{"compound": "Al3PSb2", "space_group": "I-4m2", "system": "at 1.5 GPa", "method": "HSE12s", "calculated min. direct gap [eV]": 1.443}
{"compound": "ordered In0.25Al0.75As", "space_group": "P-43m", "system": "+1.6% uniaxial strain along [001]", "method": "HSE06", "calculated bandgap energy [eV]": 2.13}
{"compound": "ordered Hf0.5Ti0.5Ag", "space_group": "P4mm", "method": "r2SCAN", "remark": "without LO-TO splitting", "highest phonon wavenumber at q = 0 (without LO–TO splitting) [cm⁻¹]": 248}
{"compound": "ordered CdBr0.75Cl1.25", "space_group": "Pm", "method": "r2SCAN+D3(BJ)", "average volume per atom [Å³ per atom]": 26.5}
{"compound": "Zr4GaSnN2", "space_group": "P-6m2", "method": "MACE-MPA-0 (machine-learned potential)", "min. optical phonon freq. at Γ (imag. as negative) [cm⁻¹]": 70.40}
{"compound": "AlGa2", "space_group": "Fd-3m", "method": "HSE06", "calculated bandgap energy [eV]": 0.00}
{"compound": "V6RhSi", "space_group": "Pm-3", "method": "PET-OMAD-S (machine-learned potential)", "bulk modulus [GPa]": 202}
{"compound": "CaScCu2Pb2", "space_group": "P-3m1", "system": "+1% biaxial strain in the (0001) plane", "method": "HSE06", "remark": "doubtful", "E_strain [meV/atom]": 1.991}
{"compound": "KF3", "space_group": "R-3m", "method": "DD-r2SCANH", "calculated min. direct gap [eV]": 6.958}
{"compound": "BiAsSe", "space_group": "C2/m", "system": "at 1 GPa", "method": "HSE06+D3(BJ)", "average volume per atom [Å³ per atom]": 25.4}
{"compound": "BaSrB2Se5", "space_group": "P1", "method": "SG4", "mean high-frequency relative permittivity": 4.822, "direction-averaged n(0)": 2.196}
{"compound": "Li2TiTeO6", "space_group": "R3", "method": "PBEsol", "C33 [GPa]": 110.2, "C44 [GPa]": 15.73, "ω_max(Γ) of the simulation cell [cm⁻¹]": 673.8, "Poisson's ratio (Voigt–Reuss–Hill average)": 0.317, "aggregate compressional wave velocity VP [km/s]": 5.448, "shear sound speed (polycrystalline) [km/s]": 2.820}
{"compound": "LaScCu2", "space_group": "P4/mmm", "system": "on the lattice of LaScZn2", "method": "r2SCAN", "calculated bandgap energy [eV]": 0.00}
{"compound": "Na2MgHgF6", "space_group": "R3", "method": "HSEsol", "calculated bandgap energy [eV]": 4.92}
{"compound": "Ti2B", "space_group": "R-3m", "method": "PET-OMat-S (machine-learned potential)", "remark": "without LO-TO splitting", "highest phonon wavenumber at q = 0 (without LO–TO splitting) [cm⁻¹]": 553}
{"compound": "V5Os", "space_group": "Cmmm", "method": "optPBE-vdW", "average volume per atom [Å³ per atom]": 13.5}
{"compound": "MgHgSn2As4", "space_group": "I-4", "method": "r2SCAN", "remark": "doubtful: the gap is so narrow that the bands may be crossed or inverted", "calculated min. direct gap [eV]": 0.129}
{"compound": "V2Cu3Ir3", "space_group": "P-6m2", "method": "PBEsol", "remark": "without LO-TO splitting", "highest phonon wavenumber at q = 0 (without LO–TO splitting) [cm⁻¹]": 294}
{"compound": "Sc2Se3", "space_group": "R-3c", "method": "PBEsol", "calculated min. direct gap [eV]": 1.043, "experiment": "Sc2Se3 (Fddd): band gap = 2.13 eV"}
{"compound": "LiAuC2", "space_group": "P-6m2", "method": "HSEsol", "calculated bandgap energy [eV]": 2.00}
{"compound": "HfTiNb2Ge2", "space_group": "I4mm", "method": "WC+SOC", "density of states within about 0.2 eV of the Fermi energy [states/eV per atom]": 0.523}
{"compound": "ordered GeS0.75Te0.25", "space_group": "R3m", "method": "HSE06", "calculated bandgap energy [eV]": 0.40}
{"compound": "palladinite (PdO)", "method": "PBEsol", "C44 [GPa]": 28.04, "Poisson's ratio (Voigt–Reuss–Hill average)": 0.408, "aggregate compressional wave velocity VP [km/s]": 5.288, "shear sound speed (polycrystalline) [km/s]": 2.083, "Debye temperature (elastic) [K]": 304.5}
{"compound": "Au3Cu", "space_group": "Pm-3m", "system": "-4.5% uniaxial strain along [111]", "method": "LDA (VWN)", "remark": "doubtful", "density of states within about 0.2 eV of the Fermi energy [states/eV per atom]": 0.295, "mean Fermi speed [10⁵ m/s]": 8.976}
{"compound": "BiTaO4", "space_group": "Cm", "method": "HSE06", "calculated min. direct gap [eV]": 4.812, "experiment": "BiTaO4 (P-1): band gap = 3.06 eV (powder, UV-vis diffuse reflectance)"}
{"compound": "La3SnO", "space_group": "Pm-3m", "method": "PBEsol", "min. optical phonon freq. at Γ (imag. as negative) [cm⁻¹]": 96.26}
{"compound": "WO3", "space_group": "P-421m", "system": "-0.75% biaxial strain in the (001) plane", "method": "r2SCAN", "calculated bandgap energy [eV]": 1.46, "experiment": "unstrained WO3 (phase not stated): band gap = 2.6 eV (direct)"}
{"compound": "Y3PTe2", "space_group": "P-3m1", "method": "PET-OMat-S (machine-learned potential)", "average volume per atom [Å³ per atom]": 27.0}
{"compound": "Co2AlSi2", "space_group": "P-3m1", "method": "optPBE-vdW", "density of states within about 0.2 eV of the Fermi energy [states/eV per atom]": 0.307}
{"compound": "BaHfBi2", "space_group": "R-3m", "system": "+1% biaxial strain in the (0001) plane", "method": "r2SCAN+SOC", "average volume per atom [Å³ per atom]": 34.4}
{"compound": "Sr3P2", "space_group": "C2/m", "method": "r2SCAN+D4", "E_form [eV/atom]": -1.26, "experiment": "Sr3P2 (phase not stated): formation enthalpy = -152 kcal/mol (298 K)"}
{"compound": "Ta2WNb2C5", "space_group": "P3m1", "method": "HSE06", "remark": "doubtful: it includes the strain energy of another functional's geometry", "E_form [eV/atom]": -0.22}